Computed values

rev-vdW-DF2 gives CdI2-type SiS₂ a V/N of 18 A^3/atom. In the lab, SiS2 (I-42d) shows a volume of 21.34 Å³/atom (diffraction).